DFT results

1. Zr2TiNbN4 (P3m1): r2SCAN meta-GGA cell volume per atom 11.1 Å^3/atom
2. SrLi2GeS2Se2 (C2): r2SCAN meta-GGA hole effective mass (harmonic mean over directions) 0.760 m_0
3. rhombohedral LaGaO3 (R-3c), +2.4% biaxial strain in the (0001) plane: WC cell volume per atom 12.2 Å^3/atom; vs experiment: unstrained LaGaO3 (R-3c): volume 11.91 Å³/atom (diffraction)
4. Mg2 O7 Sr1 Ti2 (Imm2, No. 44), -2% [100] uniaxial strain: DFT (PBEsol) cell volume per atom 11.0 Å^3/atom
5. Hf3TiO8 (P-43m): DFT (PBEsol) νH 0.391, polycrystalline longitudinal sound velocity 5.814 km s⁻¹, transverse wave speed cT in a polycrystalline solid 2.462 km s⁻¹, Debye temperature from elastic constants 378.4 K
6. wurtzite GaAs (P63mc), +6.75% shear strain between [0001] and [11-20]: HISS calculated Eg^dir 1.624 eV, strain energy Es 13.77 meV atom⁻¹, shear stress τ 2.901 GPa; vs experiment: unstrained GaAs (sphalerite, F-43m): band gap 1.43 eV (at Γ)
7. tetragonal YC₂, +2% [110] uniaxial strain: HISS cell volume per atom 14.0 Å^3/atom; vs experiment: unstrained YC2 (I4/mmm): volume 13.95 Å³/atom (diffraction)
8. Cs1 Se1 Te1 Y1 (R3m, No. 160): PET-MAD-S 1.6 (machine-learned potential) shear modulus (VRH average) 19.84 GPa, E_Hill 49.75 GPa, elastic tensor component C11 58.94 GPa, elastic tensor component C12 18.54 GPa, elastic tensor component C13 19.52 GPa, elastic tensor component C33 71.52 GPa
9. Ag1 Na2 O1 Rb1 S1 (Pmn2₁, No. 31): DFT (PBEsol) total (electronic + ionic) dielectric constant 8.9
10. Hf3ZrPd2 (P4mm): HSE06 hybrid DFT cell volume per atom 19.6 Å^3/atom
11. AgInS2 (P-4m2): r2SCAN+SOC heat of formation -0.58 eV atom⁻¹
12. Mg1 Se2 Te2 Zn3 (Pm, No. 6), cell parameters taken from CdZn₃Se₂Te₂: HSE06 hybrid DFT (remark: without LO-TO splitting) highest Γ-point phonon frequency 269 1/cm
13. Hf1 Se6 Sn2 (R3̄, No. 148), [112̄0] axis strained by +3.6%, remaining dimensions unchanged: rev-vdW-DF2 calculated band gap Eg 0.00 eV
14. CdSiN2 (I-42d), at 10 GPa: DFT-LDA softest optical mode frequency at q = 0 (negative if unstable) 130.7 1/cm, average ε∞ 5.594, mean long-wavelength refractive index 2.365, birefringence Δn (ne − no) -0.070
15. LaPdSn (P-62m), +4.5% uniaxial strain along [11-20], other dimensions held: rSCAN density of states within about 0.2 eV of the Fermi energy 0.288 states/eV per atom
16. As3 Ga2 In1 (P6₃mc, No. 186), cell parameters taken from InGa₂P₃: WC calculated Eg^dir 0.407 eV
17. Be1 S4 Zn3 (P4̄m2, No. 115): r2SCAN+D3(BJ) heat of formation -1.07 eV atom⁻¹
18. Ca2 Li1 P1 Se1 (P4/mmm, No. 123), (001)-plane biaxial strain: -3%: GW (G₀W₀@r2SCAN) calculated Eg^dir 2.612 eV
19. Cd1 S1 Te4 Zn4 (I4̄, No. 82): MACE-MPA-0 (machine-learned potential) cell volume per atom 28.9 Å^3/atom
20. Ca2 Cs1 O5 Ta1 (Immm, No. 71): MACE-MPA-0 (machine-learned potential) heat of formation -2.90 eV atom⁻¹
21. Al1 Rh7 (Fm3̄m, No. 225): DFT (PBEsol) resistivity ρ at 300 K 7.9 micro-ohm cm
22. Bi1 Nb1 O4 (C2/c, No. 15), (001)-plane biaxial strain: -2%: HSE06 hybrid DFT maximum first-shell Bi–neighbour separation r_max 2.608 angstrom
23. Hg1 Mg6 Se3 Te4 (R3m, No. 160): AM05 calculated band gap Eg 1.13 eV
24. Al1 Ga1 Sr1 Zn2 (Imm2, No. 44): PET-OMAD-S (machine-learned potential) heat of formation -0.33 eV atom⁻¹